DFT results

With r2SCAN+SOC, we obtain for CuAlZrS₄ [Imma, orthorhombic] (remark: The undoped crystal's own electrons and holes change the coefficient by 10 μV/K or more up to 10¹⁸ per cm³ at 300 K, up to 10¹⁹ at 600 K and up to 10²⁰ at 900 K, and the second set's often at heavier doping and lower temperature too. Those values, of which some even have their sign reversed, hang on the gap, and on giving electrons and holes the same relaxation time. r2SCAN usually makes a gap too narrow. HSE06 gives these bands a gap of 0.86 eV) a undoped Seebeck coefficient (c, 300 K) of -55 μV/K, a undoped Seebeck coefficient (c, 600 K) of 25 μV/K and a undoped Seebeck coefficient (c, 900 K) of 57 μV/K.

Calculations on BaPb2BrF5 [P4/nmm] with r2SCAN yield a rms displacement at 298 K (Ba, c) of 0.107 Å, a rms displacement at 298 K (Ba, perpendicular to c) of 0.116 Å, a rms displacement at 298 K (Pb, c) of 0.106 Å, a rms displacement at 298 K (Pb, perpendicular to c) of 0.107 Å, a rms displacement at 298 K (Br, c) of 0.163 Å and a rms displacement at 298 K (Br, perpendicular to c) of 0.151 Å.

With HSE06+SOC, we obtain for positive charge carriers (holes) in Ba₂Ca₂BiAsO [I4mm, tetragonal] a Seebeck coefficient at 300 K (doping 1e+18 per cm³) of 370 μV/K, a Seebeck coefficient at 300 K (doping 1e+19 per cm³) of 188 μV/K and a Seebeck coefficient at 300 K (doping 1e+20 per cm³) of 53 μV/K.

With r2SCAN, we obtain for Rb₂TiTeO₆ [R3, rhombohedral] (at 600 K) a lattice thermal conductivity (a) of 2.1 W/(m K), a lattice thermal conductivity (b) of 2.1 W/(m K) and a lattice thermal conductivity (c) of 0.97 W/(m K).

Calculations on As₂TeSe₂ [R3m, rhombohedral] with r2SCAN+rVV10 yield a volume of 24.7 Å³ per atom.

With r2SCAN, we obtain for Rb3BiO3 [P213] a highest phonon frequency of 609 cm-1, a highest longitudinal phonon frequency at gamma of 609 cm-1, a mean phonon frequency of 185 cm-1, a Debye temperature of the mean phonon frequency of 355 K, a widest phonon gap of 217 cm-1 and a zero point energy of 34.4 meV/atom.

Calculations on RbNiBr₃ [P6₃/mmc, hexagonal] with r2SCAN+U+rVV10 yield an energy above hull of 0.0 meV/atom and a density of 4.49 g/cm³.

Calculations on GaI₃ [P2₁/c, monoclinic] with r2SCAN+rVV10 (remark: without LO-TO splitting) yield a highest zone-center phonon frequency of 269 cm⁻¹.

With r2SCAN, we obtain for Cs₂SnGe₃O₉ [P6₃/m, hexagonal] (at 300 K) a frequency below which heat is carried in 100 nm grains (50%) of 50 cm-1 and a frequency below which heat is carried in 100 nm grains (90%) of 223 cm-1.

With PBEsol+SOC, we obtain for hexagonal TaSi₂ a plasma energy of 3.5 eV, a root mean square Fermi speed of 0.43 ×10⁶ m/s, a states of both spins at Fermi level of 0.36 per eV per atom, an electron phonon coupling lambda of 0.40, a transport electron phonon coupling of 0.38 and a phonon energy below which half of the transport coupling lies of 20 meV. Measurements on it find a plasma energy of 2.7 eV (optical).

Calculations on BaW₂TeO₉ [P2₁, monoclinic] with r2SCAN yield a refractive indices for light polarised (at θ = 18° from z and φ = 180° from x) of 1.983, a refractive indices for light polarised (at θ = 72° from z and φ = 0° from x) of 2.038 and a refractive indices for light polarised (along b) of 2.097.

With r2SCAN, we obtain for Sr₃ZnPtO₆ [R-3c, rhombohedral] a hole Frohlich coupling of 3.83, a hole polaron binding of 199 meV, a hole polaron mass of 5.1 m_e and a mean longitudinal polar phonon of 49 meV.

With r2SCAN+rVV10, we obtain for beta-BiI (remark: without LO-TO splitting) a highest zone-center phonon frequency of 132 cm⁻¹. Experimentally, it has a highest zone-centre phonon of 115 cm⁻¹ (polarised Raman at room temperature).

With r2SCAN, we obtain for Zr₃O [P6₃22, hexagonal] a resistivity at 300 K (a) of 180 μΩ cm and a resistivity at 300 K (c) of 65 μΩ cm.

With HSE06+SOC, we obtain for positive charge carriers (holes) in NaGaCr₂O₈ [C2/m, monoclinic] a Seebeck coefficient at 600 K (doping 1e+18 per cm³) of 755 μV/K, a Seebeck coefficient at 600 K (doping 1e+19 per cm³) of 556 μV/K, a Seebeck coefficient at 600 K (doping 1e+20 per cm³) of 358 μV/K and a Seebeck coefficient at 600 K (doping 1e+21 per cm³) of 164 μV/K.

With r2SCAN, we obtain for YBi₂ScO₆ [R3, rhombohedral] (remark: without LO-TO splitting) a highest zone-center phonon frequency of 636 cm⁻¹.

With r2SCAN, we obtain for LiInSi₂O₆ [C2/c, monoclinic] (at 300 K) a lattice thermal conductivity of 7.7 W/(m K), an isotopically pure lattice thermal conductivity of 7.7 W/(m K), a lattice thermal conductivity in 100 nm grains of 5.1 W/(m K), a lattice thermal diffusivity of 3.2 mm²/s, an isochoric heat capacity of 2.44 MJ/(m³ K) and a heat capacity weighted anharmonic linewidth percent of frequency of 1.9.

With r2SCAN, we obtain for TiW₇ [P4/mmm, tetragonal] a mean on site force constant (Ti) of 237 N/m and a mean on site force constant (W) of 303 N/m.

Calculations on electrons in Ca2ZnN2 [I4/mmm] with HSE06+SOC yield a Seebeck coefficient at 300 K (doping 1e+18 per cm³) of -661 μV/K, a Seebeck coefficient at 300 K (doping 1e+19 per cm³) of -463 μV/K, a Seebeck coefficient at 300 K (doping 1e+20 per cm³) of -265 μV/K and a Seebeck coefficient at 300 K (doping 1e+21 per cm³) of -78 μV/K.

Calculations on Hf₆CoBi₂ [P-62m, hexagonal] with r2SCAN yield a highest phonon frequency of 212 cm-1, a mean phonon frequency of 116 cm-1, a Debye temperature of the mean phonon frequency of 222 K, a widest phonon gap of 0 cm-1, a zero point energy of 21.5 meV/atom and an isochoric specific heat at 298 K of 0.141 J/(g K).

Calculations on Cu₂ScO₄ [C2/c, monoclinic] (at 300 K) with r2SCAN yield a frequency below which heat is carried (50%) of 88 cm-1 and a frequency below which heat is carried (90%) of 200 cm-1.

Calculations on ZrAl8C7 [R-3m] with r2SCAN yield a compliances at 0 K (S11 + S12) of 2.22 1/TPa, a compliances at 0 K (S13) of -0.36 1/TPa and a compliances at 0 K (S33) of 2.74 1/TPa.

Calculations on Ba₂ZnS₃ [Pnma, orthorhombic] with r2SCAN+rVV10 yield a rms displacement at 298 K (S, a) of 0.095 Å, a rms displacement at 298 K (S, b) of 0.102 Å and a rms displacement at 298 K (S, c) of 0.097 Å.

Calculations on Li3FeF6 [Pna21] with r2SCAN+U and HSE06 yield a strongest infrared line of 470 cm-1, a strongest infrared line's intensity of 262 km/mol, a total infrared intensity of 3280 km/mol and a highest polar longitudinal frequency of 647 cm-1.